With r2SCAN, we obtain for the La-Ag-Ga compound LaAg$_{2}$Ga$_{2}$ [I4/mmm] an unscreened Drude plasma energy of 5.48 eV, a minimum unscreened plasma energy over polarizations of 4.93 eV, a lowest plasmon frequency of 12.09 eV, a plasmonic figure of merit −ε′/ε″ at 633 nm of 0.34, an α$_{s}$ (opaque sample) of 38 % and a daylight transmittance of a 10 nm film of 34 %.

With r²SCAN+rVV10, we obtain for RbMnAuS$_{2}$ (rubidium manganese gold sulfide) [Cmme] a Mn quadrupolar coupling magnitude of 30.2 MHz, a frequency of the uppermost Mn NQR line of 9.05 MHz, an electric field gradient V$_{zz}$ at S of 6.68 ×10²¹ V/m², a η of the EFG at S of 0.29, a S quadrupolar coupling magnitude of 11.2 MHz and a frequency of the uppermost S NQR line of 5.68 MHz.

With r²SCAN+U+rVV10, we obtain for Cs2VCl4F2 [C2/m] an average Bader volume per Cs atom of 35.3 Å³, an average Bader volume per V atom of 7.7 Å³, an average Bader volume per Cl atom of 30.0 Å³ and an average Bader volume per F atom of 16.3 Å³.

With r²SCAN+rVV10, we obtain for Sr$_{4}$InSnN$_{2}$ (strontium indium tin nitride) [Amm2] a ρλ product along the least favorable axis of 858 ×10⁻¹⁶ Ω m².

Calculations on CuSnF$_{6}$ (copper tin fluoride) [C2/c] with r2SCAN yield a formation energy of -2.37 eV per atom.

Calculations on Ac2ScMoO6 [P21/c] with r²SCAN+U yield a total magnetic moment per atom of 0.00 μ_B/atom.

Calculations on CsWOBr$_{4}$ [C2] with r²SCAN+U+rVV10 yield a volume per atom of 29.2 A^3/atom.

With HSE06, we obtain for Na$_{2}$Nb$_{4}$O$_{11}$ (sodium niobium oxide) [Cc] a calculated band gap of 4.27 eV. Experimentally, Na2Nb4O11 (C2/c) has a band gap of 3.6 eV (powder).

With r2SCAN, we obtain for the Y-In-Al compound Y$_{3}$In$_{2}$Al [Cmmm] a width of the energy range where the principal components of Re ε differ in sign of 0.00 eV and an avg. Im ε$_{inter}$ for λ from 800 to 2500 nm of 28.

With r²SCAN+rVV10, we obtain for In$_{2}$ThCl$_{6}$ (indium thorium chloride) [P2$_{1}$/c] an average Bader volume per In atom of 30.2 Å³, an average Bader volume per Th atom of 19.8 Å³ and an average Bader volume per Cl atom of 33.6 Å³.

Calculations on the Ba-Ni-Zn compound BaNiZn$_{3}$ [Cmcm] with r2SCAN yield a Ni quadrupolar coupling magnitude of 15.9 MHz and a frequency of the uppermost Ni NQR line of 7.95 MHz.

Calculations on the Mg-Cu-Zn-Al compound MgCu$_{4}$ZnAl$_{2}$ [P4/mmm] with r2SCAN yield an avg. Im ε$_{inter}$ for λ from 800 to 2500 nm of 8.3.

Calculations on Li$_{4}$Sr$_{3}$P$_{4}$ (lithium strontium phosphide) [Immm] with r²SCAN shifted to the HSE06 gap yield a real part of the refractive index for E ∥ a at 589 nm of 3.11, a real part of the refractive index for E ∥ b at 589 nm of 3.13 and an index of refraction along c at a wavelength of 589 nm of 3.03.

Calculations on the Zr-Cu-Zn compound Zr$_{3}$CuZn$_{2}$ [P4/mmm] with r2SCAN yield a mean net atomic charge of Zr from Bader analysis of 1.14 e, a mean net atomic charge of Cu from Bader analysis of -1.21 e and a mean net atomic charge of Zn from Bader analysis of -1.10 e.

Calculations on Zr3NbN4 [R-3m] with r2SCAN yield a CIE L* of 94, a CIE 1976 a* coordinate of 1, a CIELAB b* of 7 and a chroma in the CIE L*a*b* colour space of 7.

Calculations on Li$_{5}$Fe$_{3}$Sn$_{2}$O$_{10}$ (lithium iron tin oxide) [P$\bar{1}$] with HSE06 yield a largest sphere-integrated Fe moment magnitude of 4.00 Bohr magnetons and a largest sphere-integrated O moment magnitude of 0.16 Bohr magnetons.

Calculations on A-site-ordered perovskite CaCu$_{3}$Mn$_{4}$O$_{12}$ with HSE06 yield a largest sphere-integrated Mn moment magnitude of 2.61 Bohr magnetons and a largest sphere-integrated Cu moment magnitude of 0.72 Bohr magnetons.

With r2SCAN, we obtain for YScPt$_{4}$Si$_{2}$ (yttrium scandium platinum silicide) [Amm2] a CIE L* of 75, a CIE 1976 a* coordinate of -1, a CIELAB b* of -1 and a chroma in the CIE L*a*b* colour space of 1.

Calculations on Ag3Zn7Al [P3m1] with r2SCAN yield a mean net atomic charge of Ag from Bader analysis of -0.29 e, a mean net atomic charge of Zn from Bader analysis of 0.00 e and a mean net atomic charge of Al from Bader analysis of 0.89 e.

Calculations on AgSb$_{2}$ (silver antimonide) [P2$_{1}$/c] with r²SCAN+rVV10 yield a ΔE(VB1–VB2) of 0.29 eV.

With r2SCAN, we obtain for the Y-Ga-Sn compound Y$_{2}$GaSn [Amm2] an average Bader volume per Y atom of 18.2 Å³, an average Bader volume per Ga atom of 30.4 Å³ and an average Bader volume per Sn atom of 36.1 Å³.

With r²SCAN+rVV10, we obtain for C10H6N2O4 [P-1] a n(N 2p) per atom summed over filled states of 1.8 and an occupied N 2p band centre relative to the VBM of -7.83 eV.

Calculations on the Hf-Rh-Au compound Hf$_{4}$RhAu [P4/mmm] with r2SCAN yield a volume per atom of 19.5 A^3/atom.

With r²SCAN+rVV10, we obtain for Rb$_{4}$Pu$_{3}$HfSe$_{8}$ (rubidium plutonium hafnium selenide) [R$\bar{3}$m] an average Bader volume per Rb atom of 28.4 Å³, an average Bader volume per Pu atom of 22.4 Å³, an average Bader volume per Hf atom of 14.1 Å³ and an average Bader volume per Se atom of 36.8 Å³.